{"compound": "GeC", "system": "sheet", "method": "r2SCAN", "ionization energy [eV]": 5.00}
{"compound": "BiSbS3", "system": "sheet", "method": "RPBE", "ionization energy [eV]": 5.79}
{"compound": "tetradymite-type Bi2SeTe2", "space_group": "R-3m", "system": "sheet, layer count 3", "method": "PBE+D3(BJ)", "ionization energy [eV]": 5.04}
{"compound": "WS2", "system": "neutral point defect V_{S} in a sheet, 36-site supercell", "method": "PBEsol", "ionization energy [eV]": 5.79}
{"compound": "diamond-cubic Ge", "space_group": "Fd-3m", "system": "(001) surface, 8.5 Å film, hydrogen-capped", "method": "PBE+D3(BJ)", "ionization energy [eV]": 4.81}
{"compound": "trigonal BiAlS3", "space_group": "P3m1", "system": "sheet, layer count 2", "method": "PBE+D4", "remark": "doubtful", "ionization energy [eV]": 4.00}
{"compound": "orthorhombic CsCNS", "space_group": "Pnma", "system": "(100) face, film thickness 4.1 Å", "method": "PBE", "ionization energy [eV]": 5.71}
{"compound": "alpha-PbO", "system": "sheet, layer count 3", "method": "LDA", "ionization energy [eV]": 4.54}
{"compound": "trigonal Ga2AlAsSb2", "space_group": "P3m1", "system": "(11-20) face, film thickness 6.5 Å", "method": "PBE", "ionization energy [eV]": 4.86}
{"compound": "tetragonal GeSiO4", "space_group": "P-421m", "system": "(100) face, film thickness 8.6 Å", "method": "PBEsol+D3", "ionization energy [eV]": 8.40}
{"compound": "tetragonal In5P2As2Sb", "space_group": "I-4m2", "system": "(100) face, film thickness 8.6 Å", "method": "LDA", "ionization energy [eV]": 4.91}
{"compound": "galena (PbS)", "space_group": "Fm-3m", "system": "(001) surface, 11.8 Å film", "method": "PW91", "ionization energy [eV]": 4.39, "measured": "PbS (Fm-3m): ionisation energy = 5 eV (photoemission threshold)"}
{"compound": "trigonal TiGeCSi", "space_group": "P3m1", "system": "(11-20) face, film thickness 3.6 Å", "method": "PBE", "ionization energy [eV]": 3.46}
{"compound": "tetragonal RbLiS", "space_group": "P4/nmm", "system": "(100) face, film thickness 10.9 Å", "method": "HSE06@PBE", "ionization energy [eV]": 4.62}
{"compound": "1T-HfS2", "space_group": "P-3m1", "system": "sheet, 1 ML", "method": "PBE+D3(BJ)", "ionization energy [eV]": 6.33}
{"compound": "zinc-blende GaSb", "space_group": "F-43m", "system": "(110) surface, 8.6 Å film", "method": "HSE06", "ionization energy [eV]": 4.89, "measured": "ionisation energy = 4.91 eV ((110) face)"}
{"compound": "rhombohedral Si2GeSn", "space_group": "R3m", "system": "(11-20) face, 8.3 Å layer with hydrogen surface passivation", "method": "MS2", "ionization energy [eV]": 4.86}
{"compound": "rhombohedral In2Ga3PAs4", "space_group": "R3m", "system": "(11-20) face, film thickness 8.2 Å", "method": "PBEsol", "ionization energy [eV]": 5.03}
{"compound": "portlandite CaH2O2", "system": "sheet, layer count 3", "method": "PBE+D3(BJ)", "ionization energy [eV]": 4.80}
{"compound": "InGa3Se4", "system": "sheet", "method": "PBE", "remark": "doubtful", "ionization energy [eV]": 5.80}
{"compound": "cubic KI", "space_group": "Fm-3m", "system": "(001) face, film thickness 18.0 Å", "method": "HSE06@PBE", "ionization energy [eV]": 6.41, "measured": "KI (Fm-3m): ionisation energy = 7 eV (approximate intrinsic photoelectric threshold, photoemission threshold)"}
{"compound": "α-quartz SiO2", "system": "(0001) face, film thickness 12.7 Å", "method": "r2SCAN+D3(BJ)", "ionization energy [eV]": 8.70, "measured": "SiO2 (amorphous): ionisation energy = 9.4 eV"}
{"compound": "monoclinic MgZnI4", "space_group": "P2/m", "system": "sheet, 1 ML", "method": "LDA", "ionization energy [eV]": 6.42}
{"compound": "delta-GaSe", "system": "sheet, layer count 2", "method": "PBE+D3(BJ)", "ionization energy [eV]": 5.48, "measured": "GaSe (phase not stated): ionisation energy = 5.4 eV"}
{"compound": "Sb4Se3Te3", "space_group": "Pm", "system": "sheet, 1 layer", "method": "LDA", "remark": "doubtful", "ionization energy [eV]": 4.61}
{"compound": "In2GaAsSb2", "space_group": "P3m1", "system": "(11-20) surface, 6.6 Å film", "method": "PBE", "ionization energy [eV]": 4.70}
{"compound": "fluorite-type SrCl2", "space_group": "Fm-3m", "system": "(110) surface, 7.3 Å film", "method": "r2SCAN", "ionization energy [eV]": 6.26}
{"compound": "cubic CdTe", "system": "(110) face, film thickness 9.3 Å", "method": "PBE", "ionization energy [eV]": 5.31, "measured": "ionisation energy = 5.78 eV ((110) face)"}
{"compound": "monoclinic InAlO3", "space_group": "C2/m", "system": "(100) face, film thickness 12.6 Å", "method": "PBE0@PBE", "ionization energy [eV]": 8.22}
{"compound": "ScZnAlO4", "space_group": "R3m", "system": "(11-20) surface, 8.0 Å film", "method": "revPBE", "ionization energy [eV]": 5.61}
{"compound": "tetragonal CuTlSe2", "space_group": "I-42d", "system": "(110) face, film thickness 8.3 Å", "method": "PBEsol", "ionization energy [eV]": 4.94}
{"compound": "HfTiO4", "space_group": "C2", "system": "(100) surface, 9.7 Å film", "method": "PBE", "ionization energy [eV]": 7.63}